PET-OMAD-S (machine-learned potential) run on Ta3Mg (space group Pm-3n) finished: volume per atom = 17.8 Å3/atom
DFT (PBEsol) run on tetragonal copper monochloride (space group I41/amd), uniaxially strained by +2.4% along [100] finished: elastic strain energy = 0.424 meV per atom, uniaxial tensile stress (negative in compression) = 0.408 GPa
DFT (PBE) run on trigonal AlN3ScY (space group P3m1) finished: calculated density = 4.858 g/cm^3, mean nearest-neighbor separation = 2.230 Å, unit-cell parameter a = 3.209 Å, lattice constant c = 7.774 Å, average distance from the Al site to its 6 nearest neighbors = 2.167 Å
r2SCAN meta-GGA run on cubic BaTiO3 (space group Pm-3m), -1.2% biaxial strain in the (001) plane (remark: doubtful) finished: hole effective mass m_h* harmonically averaged over directions = 1.198 m₀
r2SCAN meta-GGA run on orthorhombic BRe3 (space group Cmcm), -0.75% biaxial strain parallel to (001) finished: volume per atom = 12.3 Å3/atom; vs lab value: unstrained BRe3 (Cmcm): volume 12.21 Å³/atom (diffraction)
BLYP run on wurtzite AlP (space group P63mc), +2% uniaxial strain along [1-100], other dimensions held (remark: without LO-TO splitting) finished: ω_max(Γ) = 402 cm-1
r²SCAN+rVV10 run on trigonal Cd2HgS4Zn (space group P3m1) finished: calculated minimum vertical band gap = 1.011 eV
vdW-DF run on hexagonal ReS2Se2Ti (space group P-6m2) finished: calculated energy gap = 0.00 eV
LAK run on ZrSSe (space group R3m) finished: calculated energy gap = 0.40 eV; vs lab value: ZrSSe (P-3m1): band gap 1.46 eV (single crystal, n-type, approximate)
r2SCAN meta-GGA run on monoclinic HfO8SiTi2 (space group Pm), uniaxially strained by +3% along [010] finished: CBM effective mass = 1.36 m₀
r2SCAN meta-GGA run on tetragonal LuNi4P2 (space group P42/mnm), +0.75% biaxial strain parallel to (100) finished: density of states N(E) averaged over approximately E_F ± 0.4 eV = 0.666 states/eV per atom, elastic strain energy = 1.178 meV per atom, ⟨σ_∥⟩ (tension positive) = 2.060 GPa
PBE+D3(BJ) run on monoclinic elemental selenium (space group C2/m) finished: shortest Se–X distance (X any atom) = 2.652 Å
PBE+D3(BJ) run on hexagonal NbS4W (space group P-6m2), -1% biaxial strain parallel to (0001) finished: density of states N(E) averaged over approximately E_F ± 0.2 eV = 0.413 states/eV per atom, elastic strain energy = 3.153 meV per atom, ⟨σ_∥⟩ (tension positive) = -2.814 GPa
BLYP run on tetragonal AuCaNiP2 (space group I-4m2) finished: density of states N(E) averaged over approximately E_F ± 0.2 eV = 0.344 states/eV per atom
DFT (PBEsol) run on Ge2Si3 (space group C2/m) finished: volume per atom = 21.2 Å3/atom
DFT (PBEsol) run on chalcopyrite CGSe (space group I-42d), +1.2% biaxial strain parallel to (001) (remark: doubtful: the gap is so narrow that the bands may be crossed or inverted) finished: calculated energy gap = 0.04 eV; vs lab value: unstrained CuGaSe2 (chalcopyrite, I-42d): band gap 1.7 eV (298 K)
DFT (PBE) run on tetragonal La2O10Ti3Zn (space group I-4m2), at 12 GPa finished: volumetric change = -7.984 %
HSE06+D3(BJ) run on 2H-copper(I) gallium oxide, -1% biaxial strain parallel to (0001) finished: calculated energy gap = 2.27 eV; vs lab value: unstrained CuGaO2 (delafossite): optical gap 3.6 eV (direct absorption edge)
rigid-ion Morse (force field) run on hexagonal GeO4Si (space group P63), lattice parameters set to SnSiO4 values (remark: doubtful; without LO-TO splitting) finished: ω_max(Γ) = 819 cm-1
MS2 run on monoclinic C7Hf5Zr2 (space group C2/m), -3% biaxial strain parallel to (100) finished: density of states N(E) averaged over approximately E_F ± 0.4 eV = 0.136 states/eV per atom
DFT (PBE) run on BaPbHf2O6 (space group Pmm2), +0.8% uniaxial strain along [001] finished: CBM effective mass = 0.93 m₀
r2SCAN meta-GGA run on monoclinic CSi3 (space group P21/m) finished: density of states N(E) averaged over approximately E_F ± 0.2 eV = 0.132 states/eV per atom
r2SCAN meta-GGA run on Zr2TaNbN4 (space group P-6m2), -0.75% biaxial strain in the (11-20) plane finished: calculated energy gap = 0.00 eV
r2SCAN meta-GGA run on tetragonal Ge3MoSi3W2 (space group I4mm), +1% biaxial strain parallel to (001) finished: volume per atom = 14.5 Å3/atom